First-principles data

[HSE03] WSSe (P-3m1): calculated minimum direct band gap = 2.090 eV [experimental value: WSSe (alloy, P63/mmc): optical gap 1.77 eV (1 layer, micro-photoluminescence peak)]
[PBE0@PBE] WMoTe4, 2D form: calculated minimum direct band gap = 2.255 eV
[HSE06@PBE] HfSn2SSe5, 2D form, uniaxial Δa/a_0 = -0.5%, with a the shortest lattice vector: calculated minimum direct band gap = 1.499 eV
[GLLB-SC] Sr2Br3I (P-6m2): calculated minimum direct band gap = 6.925 eV